Q: What does hybrid DFT (HSE06) give for the (010) surface of MgZn3O4 (Cm) (ending in MgZn3O4 over MgZn3O4, from the bulk band edges)?
A: The E_vac − E_CBM is 3.73 eV.

Task: estimate the r2SCAN with HSE06 band edges result for a C-on-O substitution (CO) in CaS3O10 (No. 14) (on the 4e position, fractional coordinates 0.18, 0.65, 0.35) (remark: further charges may be stable).
Answer: no. of unpaired e⁻ (charge +2) 0.00, no. of unpaired e⁻ (charge +1) 1 and no. of unpaired e⁻ (charge 0) 0.00

Q: What does hybrid DFT (HSE06) give for Ta3O7F (1 0 0) (No. 65) (2 O termination above Ta3O3F, from the bulk band edges)?
A: The E_vac − E_CBM is 4.99 eV.

Task: estimate the DFT (r2SCAN) result for the (10-11) surface of tantalum gallium carbide Ta4GaC3 (No. 194) (Ga (out of TaGa) termination above Ta, Ta, C, TaC, Ga (out of TaGa), C, Ta (out of TaGa), Ta, Ta (out of TaC), Ta, C, C, C and TaC).
Answer: work function 3.80 eV

Task: estimate the r2SCAN with HSE06 band edges result for a vacant Ga site (VGa) in ordered Ga0.75Al0.25P (No. 215).
Answer: (3+/+) CTL above the VBM 0.52 eV, (3+/+) CTL below the CBM 1.77 eV, (+/-) CTL above the VBM 0.84 eV, (+/-) CTL below the CBM 1.45 eV, (-/2-) CTL above the VBM 1.09 eV and (-/2-) CTL below the CBM 1.21 eV

Q: What does r2SCAN with HSE06 band edges give for a S self-interstitial (S_i) in luzonite Cu3AsS4 (at the allowed chemical potentials that minimize its formation energy) (remark: further charges may be stable)?
A: The defect formation energy at the valence band maximum (q = 0) is 2.19 eV and the defect formation energy at the valence band maximum (q = -2) is 4.37 eV.

Q: What does DFT (r2SCAN) give for the tantalum gallium carbide Ta2GaC (No. 160)?
A: The V/N is 14.1 Å³ per atom.

Task: estimate the r2SCAN+rVV10 with HSE06 band edges result for a La-on-Sr substitution (LaSr) in SrTe2F10 (No. 15).
Answer: (+/-) CTL above the VBM 4.50 eV and (+/-) CTL below the CBM 2.06 eV

Task: estimate the r2SCAN+rVV10 result for GaInSeS2 (No. 36).
Answer: layer thickness between outermost atomic planes 7.38 angstrom, bulk interlayer spacing 9.76 angstrom and nearest atom-pair distance across the interlayer gap 3.83 angstrom

Task: estimate the r2SCAN with HSE06 band edges result for a vanadium-on-Cu substitution in Cu6BaGe2S8 (No. 57) (Wyckoff site 8e at 0.05, 0.0, 0.63, growth conditions giving the lowest defect formation energy) (remark: further charges may be stable).
Answer: ΔH_f (E_F = E_VBM + E_g/2) 2.27 eV

Task: estimate the hybrid DFT (HSE06) result for antisite Te on the W sublattice (TeW) in W2BaTeO9 (No. 4) (position 2a, x/a = 0.28, y/b = 0.52, z/c = 0.26).
Answer: (2+/0) CTL above the VBM 0.97 eV, (2+/0) CTL below the CBM 3.64 eV, (0/2-) CTL above the VBM 3.16 eV and (0/2-) CTL below the CBM 1.45 eV

Task: estimate the DFT (r2SCAN) result for NbPS (No. 71).
Answer: V/N 16.4 Å³ per atom
In experiments on NbPS (Immm), the volume is 16.08 Å³/atom (diffraction).

Task: estimate the r2SCAN with HSE06 band edges result for N on O's site in diopside (CaMgSi2O6) (C2/c) (site 8f at 0.15 0.02 0.0).
Answer: (0/-) CTL above the VBM 2.22 eV and (0/-) CTL below the CBM 4.79 eV

Task: estimate the r2SCAN+rVV10 result for the iridium fluoride IrF4 (No. 14).
Answer: depth of the monolayer conduction band minimum below the vacuum level 7.73 eV, single-layer total magnetization 1 μB per formula unit, layer thickness between outermost atomic planes 3.27 angstrom, bulk interlayer spacing 4.62 angstrom and nearest atom-pair distance across the interlayer gap 2.76 angstrom

Q: What does hybrid DFT (HSE06) give for the (001) surface of MgAl2TeSe3 (P1) (ending in half a plane of Al over Te, from the bulk band edges)?
A: The E_vac − E_CBM is 3.52 eV.

Q: What does DFT (r2SCAN) give for the (2 1 1) surface of indium sulfide InS (No. 139) (S termination above In)?
A: The Δz of surface S (positive away from the slab center) is 0.15 angstrom.

Task: estimate the DFT (r2SCAN) result for an O self-interstitial (O_i) in m-HfO2.
Answer: (2+/+) CTL above the VBM -0.01 eV, (+/0) CTL above the VBM 0.31 eV and (0/2-) CTL above the VBM 1.65 eV

Task: estimate the DFT (r2SCAN) result for ordered ZnSe0.5S0.5 (01-12) (No. 156) (a half layer of Zn termination above Se, from the bulk band edges).
Answer: E_vac − E_CBM 3.98 eV

Q: What does DFT (r2SCAN) give for the (1 1 0) surface of beryllium sulfide BeS (No. 136) (a half layer of Be2S2 termination above Be)?
A: The computed E_g,surf is 3.73 eV.

Task: estimate the r2SCAN with HSE06 band edges result for a vacant Sn site (VSn) in ordered MgSn0.5Ge0.5P2 (No. 82) (remark: further charges may be stable).
Answer: (2+/+) CTL above the VBM 0.66 eV, (2+/+) CTL below the CBM 1.61 eV, (+/0) CTL above the VBM 0.76 eV, (+/0) CTL below the CBM 1.51 eV, (0/2-) CTL above the VBM 1.93 eV and (0/2-) CTL below the CBM 0.34 eV

Task: estimate the DFT (r2SCAN) result for the (2 1 1) surface of lanthanum niobium oxide La2NbO5 (No. 87) (O (out of 4 O) termination above 3 O (out of 4 O) and Nb, from the bulk band edges).
Answer: VBM depth below vacuum 6.54 eV

Task: estimate the DFT (r2SCAN) result for a Hf–Ca defect pair (HfZr–CaZr) in monoclinic ZrO2.
Answer: E_b (Ca_Zr^{2-} + Hf_Zr^{0} → (Ca_Zr-Hf_Zr)^{2-}, positive if bound) 0.03 eV

Task: estimate the DFT (r2SCAN) result for the (001) surface of SrRu2SiP (I4mm) (ending in half a plane of Sr over P).
Answer: work function 1.24 eV

Task: estimate the hybrid DFT (HSE06) result for a vacant Ge site (VGe) in CdAg2GeTeSe3 (No. 8) (remark: further charges may be stable).
Answer: (2+/+) CTL above the VBM 0.46 eV and (2+/+) CTL below the CBM 0.24 eV